DFT results

formula  space group  system  theory  remark  result  experimental value
Cu3PSe4  Pmn21  Pd substituting for Cu (site 1 of 2), 1 in 12  DFT-HSE06  -  calculated largest energy gap near the Fermi level 0.877 eV; calculated HOMO-LUMO gap 0.000 eV  undoped Cu3PSe4 (Pmn21): band gap 1.4 eV (powder, 295 K, diffuse reflectance)
Co2Ge  P4/nmm  -  r2SCAN+rVV10  -  density of states within about 0.2 eV of the Fermi energy 0.704 states/eV per atom; spin polarization near EF -38.19 %; maximum atom-resolved spin moment 1.432 μ_B  -
LaCuAuGe2  I-4m2, #119  -  DFT-PBEsol  -  lowest zone-center optical phonon frequency (negative if imaginary) 26.09 cm-1  -
(1 0 0)-oriented La3Al2Sn2 surface  Immm, #71  11.0 Å thick layer  r2SCAN+SOC  -  density of states within about 0.2 eV of the Fermi energy 0.869 states/eV per atom  -
CsKNa2SeTe  P4mm, #99  -  DD-r2SCANH  -  calculated bandgap 3.80 eV  -
HfNbCSn  -  (10-10) film, ≈8 Å thick, Sn → Al substitution at the outermost Sn sites  HISS  -  calculated bandgap 0.00 eV  -
KSrRhH6  F-43m  (110) surface, 8.1 Å film  HISS  -  calculated bandgap 4.76 eV  -
antifluorite magnesium germanide  -  P incorporated on the Mg sublattice, 1/16 substitution  r2SCAN+rVV10  -  calculated HOMO-LUMO gap 0.000 eV  -
Ga4NPAs2  Pmm2  S substituting for P, 1 in 4  DFT-r2SCAN  -  density of states within about 0.4 eV of the Fermi energy 0.091 states/eV per atom  -
SnGe5Te6  Pm, #6  Al incorporated on the Ge sublattice (site 3 of 3), 1/10 substitution  DFT-r2SCAN  -  substitutional energy -0.13 eV  -
(1 1 0)-oriented WSnS3Se surface  Imm2, #44  15.3 Å thick layer  mBEEF  -  electron work function 5.80 eV  -
WCo3  -  (100) film, approximately 8 Å in thickness, {0001}-oriented in the parent hexagonal frame, iridium in place of the outermost cobalt  DFT-r2SCAN  doubtful  electron work function 5.33 eV  -
Hf3CN2  P4/mmm  Pb substituting for Hf (next to 2 C and 4 N), 1 in 24  r2SCAN+SOC  -  density of states within about 0.4 eV of the Fermi energy 0.241 states/eV per atom  -
Rb2Cu2ZrS4  C2/m  (010) surface, 7.6 Å film  DFT (LDA)  -  EA 3.01 eV  -
(1 1 0)-oriented Pt5PdCu4 surface  P4/mmm, #123  5.8 Å thick layer  DFT-HSE06  doubtful: it includes the strain energy of another functional's geometry  surface energy 1.83 J/m²  -
TaIrSi  Pnma, #62  Ag incorporated on the Ir sublattice, 12.5% Ag-doped  DFT (LDA)  -  density of states within about 0.4 eV of the Fermi energy 0.383 states/eV per atom  -
PdNi2Al3  P4/mmm  (101) surface, 5.5 Å film  HISS  doubtful: it includes the strain energy of another functional's geometry  surface energy 2.16 J/m²  -
TaCo2P2  P-3m1, #164  -  PBEsol+DMFT  -  largest persistent d-electron local moment in the paramagnet 0.108 μ_B; maximum instantaneous local moment of a d shell 1.356 μ_B  -
CaPd3Al2  P6/mmm  -  DFT-PBEsol  -  modulus of rigidity (Hill average) 59.99 GPa; E_VRH 153.9 GPa; elastic modulus C11 188.0 GPa; elastic modulus C12 62.87 GPa; elastic modulus C13 86.36 GPa; elastic modulus C33 224.7 GPa  -
MgBi2O6  P42/mnm, #136  P incorporated on the Mg sublattice, 1/4 substitution  DFT-r2SCAN  -  lattice parameter along the a axis 4.908 Å; c 9.846 Å; average distance from the dopant site to its 6 nearest neighbors 1.959 Å; change in cell volume per atom 3.512 %  -
GaBiO4  Cmmm, #65  -  MACE-MPA-0 (machine-learned potential)  -  modulus of rigidity (Hill average) 66.39 GPa; E_VRH 173.6 GPa; Hill-averaged Poisson ratio 0.307; longitudinal sound speed in the polycrystalline material 5.594 km/s; vt (polycrystal) 2.950 km/s; Debye temperature from elastic constants 423.9 K  -
Hf2Pt3Se5Te5  P1, #1  -  rVV10  -  density of states within about 0.4 eV of the Fermi energy 0.340 states/eV per atom  -
(0 0 1)-oriented Mg2YPd surface  Cmcm, #63  12.4 Å thick layer  DFT-r2SCAN  -  mean nearest-neighbour (NN) spacing 2.780 Å; distance between the top and bottom atomic planes of the slab 11.37 Å; smallest interatomic separation 2.666 Å  -
(11-20)-oriented BaHfAu2Ga2 surface  P-6m2, #187  6.7 Å thick layer  DFT-r2SCAN  -  surface energy 1.19 J/m²  -
TlFeS2  C2/m, #12  neutral vacancy on the Fe sublattice, periodic cell with 32 atoms  DFT-r2SCAN  doubtful: the cells may be in different spin or electronic states, so their differences needn't come from the stated change  density of states within about 0.4 eV of the Fermi energy 0.359 states/eV per atom  -
CsH2N  P1, #1  neutral interstitial H, 52-atom supercell, referenced to the pure elements  DFT-PBEsol  doubtful: the cell isn't fully relaxed  formation enthalpy 0.22 eV  -
(1 1 0)-oriented D03 Ta3W surface  -  6.9 Å thick layer  PET-OMat-S (machine-learned potential)  -  surface energy 2.47 J/m²  -
Ti4Nb2Ni9  Cm, #8  -  r2SCAN+rVV10  -  volume per atom 12.7 Å^3/atom  -
(1 1 0)-oriented Ti4CoZn3 surface  P4/mmm, #123  10.7 Å thick layer  DFT-PBEsol  -  electron work function 4.28 eV  -
Sb3Se4  R-3m, #166  neutral vacancy on the Sb sublattice (site 1 of 2), supercell size: 49 atoms, chemical potential limit: Se-rich  DFT (LDA)  doubtful: it includes the strain energy of another functional's geometry  formation enthalpy -1.01 eV  -
Sc2AgGa2  C2/m  (010) surface, 6.3 Å film  r2SCAN+SOC  -  electron work function 4.06 eV  -
(11-20)-oriented NaIBr2 surface  P63/mmc, #194  4.6 Å thick layer  DFT-HSE06  -  calculated bandgap 3.08 eV  -